When HfSnS2Te2 (#74) (+2.4% biaxial strain in the (001) plane) is calculated with GGA-PBEsol, the volume is 27.2 Å³ per atom.

We ran rev-vdW-DF2 on Mo3VSe4Te4 (Pm) (-4.5% uniaxial strain along [010]) and found that its volume is 22.4 Å³ per atom.

We ran GGA-PBEsol on Cs2CeI6 (#225) and found that its volume is 45.0 Å³ per atom.

We ran rev-vdW-DF2 on W3ZrS8 (#187) and found that its volume is 18.9 Å³ per atom.

As measured, C4H5ClN2O4 (P21/c) at ambient pressure has a volume of 10.63 Å³/atom (294 K, diffraction). We ran rVV10 on C4H5ClN2O4 (P21/c) (at 4.5 GPa) and found that its volume is 8.7 Å³ per atom.

We ran MACE-MPA-0 (machine-learned potential) on FePd2PtNi4 (Pm) and found that its volume is 12.9 Å³ per atom.

We ran GGA-PBEsol on CoNiCu (#129) and found that its volume is 10.7 Å³ per atom.

We ran r²SCAN on ScPt2Ag (#123) and found that its volume is 16.4 Å³ per atom.

When Si3GeS8 (#121) is calculated with r2SCAN+D3(BJ), the volume is 21.1 Å³ per atom.

As measured, InBi (P4/nmm) has a volume of 29.88 Å³/atom (diffraction). When InBi (P-6m2) is calculated with AM05, the volume is 28.6 Å³ per atom.

We ran LDA on LaSn2TaO6 (#225) and found that its volume is 15.3 Å³ per atom.

We ran HSE on Ge4STe3 (#160) (+0.5% biaxial strain in the (0001) plane) and found that its volume is 26.4 Å³ per atom.

We ran r²SCAN on Ti4Cu3 (#139) and found that its volume is 14.6 Å³ per atom.

Experimentally, unstrained FeGe (P213) has a volume of 12.89 Å³/atom (diffraction). We ran MACE-MPA-0 (machine-learned potential) on B35 iron germanide (-1.5% uniaxial strain along [0001]) and found that its volume is 14.0 Å³ per atom.

When skutterudite LaRu4Sb12 is calculated with r²SCAN, the volume is 23.9 Å³ per atom.

We ran r²SCAN on Nb4Au3 (#191) and found that its volume is 17.8 Å³ per atom.

We ran r²SCAN on MgZrCoRh (#111) and found that its volume is 15.4 Å³ per atom.

We ran HSE on Co3GeTe4 (#121) (remark: doubtful) and found that its volume is 30.6 Å³ per atom.

We ran MS-B86bl on Hf5IrGa2 (#139) and found that its volume is 18.4 Å³ per atom.

When Fe2CoPd9 (#123) is calculated with GGA-PBEsol, the volume is 13.9 Å³ per atom.

Experiment gives unstrained C2H8FN4O4P (Cc) a volume of 9.40 Å³/atom (120 K, diffraction). When C2H8FN4O4P (Cc) (-0.5% uniaxial strain along [001]) is calculated with r2SCAN+rVV10, the volume is 8.9 Å³ per atom.

In experiments on Sb2O5 (C2/c), the volume is 11.37 Å³/atom (diffraction). When antimony pentoxide (#55) is calculated with SevenNet-0 (machine-learned potential), the volume is 12.7 Å³ per atom.

When Hf3TiO8 (#121) is calculated with HSE, the volume is 10.9 Å³ per atom.

We ran SevenNet-0 (machine-learned potential) on Cs2NaYbCl6 (Fm-3m) and found that its volume is 32.7 Å³ per atom.